| formula | space group | system | theory | superconducting temperature by isotropic Eliashberg theory [K] | lab value |
|---|---|---|---|---|---|
| tetragonal YPd₅As | P4/mmm | - | isotropic Eliashberg theory in r2SCAN | 0.0 | - |
| monoclinic Sc₃SiSe₂ | C2/c | - | isotropic Eliashberg theory in r2SCAN | 0.0 | - |
| hexagonal niobium digermanide | P6₂22 | - | isotropic Eliashberg theory in PBEsol | 3.6 | superconducting temperature 2 K (roughly, by heat capacity, on a single crystal) |
| tetragonal ZrIn | P4/mmm | - | isotropic Eliashberg theory in r2SCAN | 0.0 | - |
| Zr3Co3Ga | Cmcm | - | isotropic Eliashberg theory in PBEsol | 1.0 | - |
| MgZn2-type ScRu₂ | - | - | isotropic Eliashberg theory in PBEsol | 6.8 | superconducting temperature 1.67 K (C14) |
| hexagonal LiMg₆ | P6₃/m | spin-orbit: if heavy | isotropic Eliashberg theory in r2SCAN | 0.0 | - |
| BaIrGe3 | I4mm | - | isotropic Eliashberg theory in r2SCAN | 0.2 | - |
| trigonal Zr₂TaC₂ | P3̄m1 | - | isotropic Eliashberg theory in PBEsol | 0.2 | - |
| Sc4TiN5 | C2/m | spin-orbit: if heavy | isotropic Eliashberg theory in r2SCAN | 0.0 | - |
| TiCu5 | F-43m | - | isotropic Eliashberg theory in r2SCAN | 6.7 | - |
| cubic Sm₄RhIn | F4̄3m | - | isotropic Eliashberg theory in r2SCAN | 0.3 | - |